Calculations on Pb₂Os₂Ho (space group I4/mmm) (in the HoOs₂Sn₂ lattice) with PBEsol yield a mean nearest-neighbour distance of 2.754 Å and an average distance from the Pb site to its 5 nearest neighbors of 2.615 Å.

With PET-OMAD-S+D3(BJ) (machine-learned potential), we obtain for Ga₄TeSe₃ (space group P3m1) (-0.75% [1-100] uniaxial strain) an E(ε) − E(0) of 0.311 meV/atom and a uniaxial tensile stress (negative in compression) of -0.574 GPa.

With LDA, we obtain for Pt₄SSeTe₆ (space group P3m1) (remark: doubtful: it includes the strain energy of another functional's geometry) a ΔHf of -0.04 eV/atom.

Calculations on TiNb2MoCo8 (space group P-4m2) (+2% biaxial strain in the (100) plane) with PET-OMat-S (machine-learned potential) yield an E(ε) − E(0) of 11.07 meV/atom and a mean in-plane normal stress in the tension-positive convention of 6.687 GPa.

Calculations on KBe2BO3F2 (space group R-3c) with PBEsol yield a calculated smallest direct gap of 6.168 eV. In experiments on KBe2BO3F2 (R32), the optical gap is 8.43 eV (UV absorption edge).

With EAM (force field), we obtain for Ni₂CoMo (space group F-43m) an average volume per atom of 12.5 Å³ per atom.

With PW91, we obtain for Sn₂Fe₃Mo₃ (space group R-3m) a net magnetic moment μ of 0.66 μB/atom.

With HSE06@PBE, we obtain for ZrSrN₂ (space group R-3m) a calculated band gap Eg of 1.30 eV.

Calculations on Pb₃TeO₆ (space group Cmcm) with rVV10 yield a calculated band gap Eg of 0.81 eV.

Calculations on Al₂GaAs₃ (space group Imm2) (+3% (001) biaxial strain, out-of-plane dimension fixed) with rev-vdW-DF2 yield a conduction-band effective mass of 0.06 m_e.

Calculations on magnesium sulfate (MgSO₄) (space group Cmcm) with PBEsol yield a conduction-band effective mass of 0.50 m_e.

With PBE, we obtain for WC-type molybdenum phosphide (-3% uniaxial deformation along [11-20], cell otherwise fixed) a N(E) within ~0.2 eV of EF of 0.357 states/eV per atom, a ⟨vF⟩ of 6.629 10⁵ m/s, an E(ε) − E(0) of 14.58 meV/atom and a uniaxial tensile stress (negative in compression) of -11.02 GPa.

With PBE, we obtain for V4Nb2N3 (space group C2/m) a ρ of 6.885 g cm⁻³, a mean nearest-neighbour distance of 2.032 Å, an a of 5.071 Å, a b of 8.717 Å, a c-axis lattice parameter of 4.715 Å and an angle β between the conventional lattice vectors a and c of 92.73 degrees.

Calculations on Ti₃BaO₆ (space group R32) with SevenNet-l3i5 (machine-learned potential) yield a ΔHf of -2.77 eV/atom.

With PBEsol, we obtain for wurtzite gallium phosphide (+1.5% (0001) biaxial strain, out-of-plane dimension fixed) (remark: doubtful) a low-frequency dielectric constant of 12.7. Measurements on unstrained GaP (zincblende, F-43m) find a static permittivity of 11.1 (300 K).

Calculations on Ti₃GeO₈ (space group Pm) (+2% [010] uniaxial strain) with PBEsol yield a calculated band gap Eg of 2.66 eV.

With HSE06, we obtain for TiO2 (space group P42/nmc) (on the lattice of ZrO2) a calculated smallest direct gap of 3.479 eV. When unstrained TiO2 (anatase, I41/amd) is measured, the smallest direct gap is 3.5 eV.

With vdW-DF-C09, we obtain for ThCr2Si2-type LaCo2P2 (space group I4/mmm) an average volume per atom of 15.6 Å³ per atom.

With PBE, we obtain for TiZrCa₂O₆ (space group P4/mmm) (at 6 GPa) an average volume per atom of 12.6 Å³ per atom.

Calculations on InBAlN₃ (space group P3m1) with PBE (remark: doubtful: it includes the strain energy of another functional's geometry) yield a ΔHf of -0.28 eV/atom.

With SevenNet-l3i5 (machine-learned potential), we obtain for AgScRb₂Cl₆ (space group P4/mmm) (+1% [110] uniaxial strain) an E(ε) − E(0) of 0.213 meV/atom and a uniaxial tensile stress (negative in compression) of 0.226 GPa.

Calculations on NbP (space group P63/mmc) (started as wurtzite) with LDA (remark: doubtful) yield a ⟨vF⟩ of 4.254 10⁵ m/s.

Calculations on CsKZnSe2 (space group P-4m2) with MACE-MPA-0 (machine-learned potential) yield a ΔHf of -0.57 eV/atom.

With WC, we obtain for CuLi₃ (space group Pm-3m) (remark: doubtful) a ⟨vF⟩ of 6.628 10⁵ m/s.

With LDA, we obtain for gallium telluride (GaTe) (space group R3m) a calculated band gap Eg of 0.26 eV. As measured, GaTe (layered, C2/m) has a band gap of 1.8 eV (0 K).

Calculations on AlMn₃C (space group Pm-3m) (in the ferromagnetic phase) with PBEsol (remark: doubtful: it includes the strain energy of another functional's geometry) yield a ΔHf of -0.21 eV/atom.

With PBEsol, we obtain for rutile HfO2 (space group P42/mnm) (+3% uniaxial strain along [110], other dimensions held) a mean nearest-neighbour distance of 2.093 Å, a distance from hafnium to the closest atom in its first coordination shell of 2.083 Å and a longest Hf bond length in the first coordination shell of 2.146 Å.

With PBE, we obtain for ZrTaSiGe (space group Pmm2) (remark: doubtful: it includes the strain energy of another functional's geometry) a ΔHf of -0.32 eV/atom.

With PBEsol, we obtain for In₃Co (space group P4₂/mnm) an average volume per atom of 20.1 Å³ per atom. In the lab, it shows a volume of 20.70 Å³/atom (diffraction).

With MACE-MPA-0 (machine-learned potential), we obtain for CoFeMn (space group I4mm) ([100], [001] shear strain component = +2.25%) an E(ε) − E(0) of 2.242 meV/atom and a shear stress component of 2.850 GPa.

Calculations on CrTaS2Se2 (space group P3m1) with r2SCAN+rVV10 yield a N(E) within ~0.2 eV of EF of 0.475 states/eV per atom.

With CHGNet 0.3.0 (machine-learned potential), we obtain for a two-dimensional (2D) nanosheet of WSSe (biaxial strain ε∥ = +1.5%) (remark: without LO-TO splitting) a highest-frequency Γ mode without LO–TO splitting of 361 1/cm.